Within HSE06+D3(BJ), ZrTe (space group P4/nmm) (+1.2% biaxial strain in the (001) plane) is found to have a calculated band gap of 0.00 eV.
Within GW (G₀W₀@HSE06), BaHfN2O8 (space group C2/m, no. 12) is found to have a calculated band gap of 6.21 eV.
Within hybrid DFT (HSE06), Sr2Ge4Sb3As (space group Cm, no. 8) is found to have a calculated band gap of 0.27 eV.
Within hybrid DFT (HSE06), NbMo2 (space group Fd-3m, no. 227) is found to have a calculated band gap of 0.00 eV.
Within GW (G₀W₀@HSE06), MgBe2ZnS4 (space group P-42m, no. 111) (+2% equibiaxial strain in (001)) is found to have a calculated band gap of 4.96 eV.
When unstrained CeO2 (fluorite, Fm-3m) is measured, the band gap is 3.23 eV (diffuse reflectance). Within EV93, ceria (CeO2) (space group Fm-3m, no. 225) (+1% equibiaxial strain in (001)) is found to have a calculated band gap of 1.88 eV.
Na2YAsO4 (space group P2/m) was studied in hybrid DFT (HSE06), where its calculated band gap equals 2.31 eV.
Within hybrid DFT (HSE06), NiLi3 (space group P4/mmm, no. 123) (remark: doubtful: it relaxed to a cell whose proportions differ from the given one's by over 8%) is found to have a calculated band gap of 0.00 eV.
Within hybrid DFT (HSE06), ordered LiCl0.75Br0.25 (space group Pm-3m, no. 221) (+1.2% equibiaxial strain in (001)) is found to have a calculated band gap of 7.19 eV.
Within DFT-PBEsol, CaRu2P2 (space group I4/mmm) (on the lattice of CaCo2P2) is found to have a calculated band gap of 0.00 eV.
CdHg2Zn2Te5 (space group R3m, no. 160) was studied in hybrid DFT (HSE06), where its calculated band gap equals 0.87 eV.
Within r2SCAN+D3(BJ), Cd4Hg2Se2Te3S (space group C2, no. 5) is found to have a calculated band gap of 0.53 eV.
Within evGW0@r2SCAN, ordered CdS0.25Se0.75 (space group Pm, no. 6) (-0.8% equibiaxial strain in (001)) is found to have a calculated band gap of 1.53 eV.
La2GaGe (space group Fm-3m, no. 225) was studied in HISS+SOC, where its calculated band gap equals 0.00 eV.
Within DFT (r2SCAN), In2GaAsSb2 (space group P-4m2, no. 115) (at 2 gigapascals) (remark: doubtful: the gap is so narrow that the bands may be crossed or inverted) is found to have a calculated band gap of 0.09 eV.
In experiments on Bi2S3 (Pnma), the band gap is 1.3 eV (298 K). bismuthinite (Bi2S3) was studied in r2SCAN+D3(BJ), where its calculated band gap equals 1.65 eV.